Nd2Cd3Zn3Ge3 [P-62m, hexagonal] by r²SCAN, Reuss's bound at 300 K → Reuss bulk modulus at 300 K by r2SCAN 73.6 GPa
MgNiO3 [R-3, rhombohedral] by r²SCAN, Reuss's bound at 300 K → Reuss bulk modulus at 300 K by r2SCAN 176.9 GPa
Sr4Dy2NiAl2O11 [C2/m, monoclinic] by r²SCAN, Reuss's bound at 300 K → Reuss bulk modulus at 300 K by r2SCAN 136.3 GPa
C40 niobium disilicide by r²SCAN, Reuss's bound at 300 K → Reuss bulk modulus at 300 K by r2SCAN 176.4 GPa; vs measured: bulk modulus = 191.5 GPa (single crystal, resonant ultrasound spectroscopy)